Calculated properties

IrIn2BiO8 [Cmmm, #65], +1.6% (001) biaxial strain
functional: r²SCAN
V/N: 13.1 A^3/atom

Sc2TiO [P63/mmc, #194], +2% (0001) biaxial strain
functional: r²SCAN
out-of-plane strain normal to (0001): -0.777 %

Sc2FeRu3C2P2 [Cm, #8], +1.6% (100) biaxial strain
functional: r²SCAN
largest Sc–ligand distance in the first coordination shell: 2.586 Å
out-of-plane strain normal to (100): -1.540 %

cesium cobalt trichloride [P63/mmc, #194], +2.25% (0001) biaxial strain
functional: LDA
net magnetization: 0.60 μB/atom

NiCo4Pd [P3m1], on the lattice of PtCo4Pd
functional: OFR2
net magnetization: 1.33 μB/atom

Sc2IrCo [Fm-3m, #225]
functional: GGA-PBEsol
mass per unit volume: 9.117 g/cm³
nearest-neighbor distance averaged over all atoms: 2.722 Å

Mg2MnBr6 [R-3, #148]
functional: rev-vdW-DF2
heat of formation: -1.51 eV per atom

Ga3B5N5P3 [P3m1, #156]
functional: r2SCAN+D3(BJ)
heat of formation: 0.00 eV per atom

La4IrO7 [C2/m, #12], at 2 GPa
functional: r²SCAN
V/N: 15.3 A^3/atom

InCuSnS3 [Ama2, #40]
functional: r²SCAN
V/N: 20.9 A^3/atom

Hf3MoN3 [R3m, #160], at 1.5 GPa
functional: r²SCAN
V/N: 12.6 A^3/atom

tetragonal perovskite potassium manganese fluoride [I4/mcm, #140]
functional: HSE06
remark: not the ground state
maximum spin magnetic moment on a single atom: 4.651 μB
expt.: KMnF3 (Pnma): ordered moment = 4.8 μB (for Mn, give or take 0.2, at 10 K, by neutron diffraction, on a powder)

C4H8N10O8 [P-1], at 1 GPa
functional: LDA
theoretical energy band gap: 2.58 eV

Mg2HgCdTe4 [P3m1, #156]
functional: rSCAN
theoretical lowest direct band-gap energy E_dir: 1.027 eV

Fe3MnNi12 [P4/mmm, #123]
functional: PET-OMat-S (machine-learned potential)
V/N: 11.1 A^3/atom

D019 V3Sn [P63/mmc], -0.5% biaxial strain in the (0001) plane
functional: PET-MAD-S 1.6 (machine-learned potential)
total energy per atom referenced to zero strain: 0.535 meV/atom
mean biaxial stress (tension positive): -1.124 GPa